We ran G₀W₀@r2SCAN on monoclinic AsCd3I3 in Cm (start: r²SCAN) and found that its lowest direct Eg^QP (G0W0 from r2SCAN) is 2.04 eV and its G₀W₀/r²SCAN gap difference Eg(direct) − Eg(fundamental) is 0.03 eV.

When cubic CdLu2Te4 in Fd-3m (start: r²SCAN) is calculated with G₀W₀@r2SCAN, the lowest direct Eg^QP (G0W0 from r2SCAN) is 1.11 eV and the G₀W₀/r²SCAN gap difference Eg(direct) − Eg(fundamental) is 0.00 eV.

When defect chalcopyrite Al2CdSe4 is calculated with G₀W₀@r2SCAN, the lowest direct Eg^QP (G0W0 from r2SCAN) is 3.71 eV and the G₀W₀/r²SCAN gap difference Eg(direct) − Eg(fundamental) is 0.00 eV. When it is measured, the band gap is 3.08 eV (13 K, optical energy gap).

When monoclinic LaSSe in P21/c is calculated with G₀W₀@r2SCAN, the lowest direct Eg^QP (G0W0 from r2SCAN) is 1.84 eV and the G₀W₀/r²SCAN gap difference Eg(direct) − Eg(fundamental) is 1.32 eV.

When zinc blende MgSe in F-43m (start: r²SCAN) is calculated with G₀W₀@r2SCAN, the lowest direct Eg^QP (G0W0 from r2SCAN) is 4.65 eV and the G₀W₀/r²SCAN gap difference Eg(direct) − Eg(fundamental) is 0.00 eV. In the lab, MgSe (F-43m) shows a band gap of 4.05 eV (zinc blende, 300 K).

When tetragonal Cd2GeSe4 in I-4 is calculated with G₀W₀@r2SCAN, the lowest direct Eg^QP (G0W0 from r2SCAN) is 2.17 eV and the G₀W₀/r²SCAN gap difference Eg(direct) − Eg(fundamental) is 0.00 eV.

We ran G₀W₀@r2SCAN on orthorhombic BeNNa in Cmce (start: r²SCAN) and found that its lowest direct Eg^QP (G0W0 from r2SCAN) is 3.24 eV and its G₀W₀/r²SCAN gap difference Eg(direct) − Eg(fundamental) is 0.10 eV.

We ran G₀W₀@r2SCAN on orthorhombic NO2Si in Cmc21 and found that its lowest direct Eg^QP (G0W0 from r2SCAN) is 10.08 eV and its G₀W₀/r²SCAN gap difference Eg(direct) − Eg(fundamental) is 0.06 eV.